Simulation summary

Calculations on BiFeO3 (Pm-3m) with DFT (r2SCAN) (remark: doubtful) yield a volume per atom of 11.6 Å³/atom. In the lab, BiFeO3 (R3c) shows a volume of 12.46 Å³/atom (298 K, diffraction).